{"compound": "zinc-blende CdSe", "space_group": "F-43m", "method": "DFT (PBE)", "volume per atom [Å³/atom]": 29.6, "observed": "CdSe (P63mc): volume = 28.05 Å³/atom (diffraction)"}
{"compound": "Al2Ru", "space_group": "I4/mmm, no. 139", "method": "LAK", "calculated energy gap between occupied and unoccupied states [eV]": 0.095}
{"compound": "B2 CoFe", "space_group": "Pm-3m", "system": "(110) surface, 11.9 Å film", "method": "r2SCAN meta-GGA", "N(E) within ~0.2 eV of EF [states/eV per atom]": 0.405, "highest spin magnetic moment among all atomic sites [μ_B]": 3.042}
{"compound": "YAlO3", "system": "(11-20) film, about 8 Å thick (on the ordered crystal's own axes), with S for the outermost O", "method": "HSE06@PBE", "calculated Eg^dir [eV]": 4.529}
{"compound": "(10-10) LiMgP surface", "space_group": "P-62m, no. 189", "system": "film 22.7 angstroms in thickness", "method": "HSE06@PBE", "IP [eV]": 4.29}
{"compound": "L12 AuAg3", "space_group": "Pm-3m", "system": "(111) surface, 7.2 Å film", "method": "PET-OMAD-S (machine-learned potential)", "surface energy per unit area [J m-2]": 1.01}
{"compound": "AlGaIn2S6", "space_group": "R3, no. 146", "method": "DFT (PBEsol)", "E_f [eV atom⁻¹]": -0.68}
{"compound": "TiSnSe4", "space_group": "C2/m", "method": "DFT-LDA", "remark": "without LO-TO splitting", "highest-frequency Γ mode without LO–TO splitting [cm⁻¹]": 278}
{"compound": "ordered Hf0.8Zr0.2N", "space_group": "C2/m, no. 12", "system": "substitutional C impurity at the N site (site 3 of 3), 1/15 substitution", "method": "DFT (PBE)", "N(E) within ~0.4 eV of EF [states/eV per atom]": 0.287}
{"compound": "1T-SnSe2", "system": "sheet, 4 monolayers", "method": "PBE+D3(BJ)", "cleavage energy [J m-2]": 0.38}
{"compound": "(110) GeS2-II surface", "system": "film 9.8 angstroms in thickness", "method": "DFT (PBEsol)", "surface energy per unit area [J m-2]": 0.60}
{"compound": "(001) TaB surface", "space_group": "Cmcm, no. 63", "system": "film 9.4 angstroms in thickness", "method": "PET-MAD-S 1.6 (machine-learned potential)", "surface energy per unit area [J m-2]": 3.68}
{"compound": "Na2AgCuO4", "space_group": "Pm", "system": "neutral Ag vacancy, under +0.5% of biaxial strain in the (100) plane (on the ordered crystal's own axes), 32-atom cell, from the pure elements", "method": "MACE-MPA-0 (machine-learned potential)", "formation energy [eV]": 2.56}
{"compound": "AgCl", "system": "(001) film, about 11 Å thick, with Li for the outermost Ag", "method": "PBE0@PBE", "calculated band gap [eV]": 4.28}
{"compound": "3R-MoS2", "space_group": "R3m, no. 160", "system": "sheet, 3 monolayers", "method": "r2SCAN meta-GGA", "remark": "doubtful", "IP [eV]": 5.33, "observed": "MoS2 (2H monolayer, P63/mmc): ionisation energy = 6.02 eV (monolayer, UPS)"}
{"compound": "(010) Nb6AsP5 surface", "space_group": "Imm2, no. 44", "system": "film 5.0 angstroms in thickness", "method": "r2SCAN meta-GGA", "N(E) within ~0.2 eV of EF [states/eV per atom]": 0.791}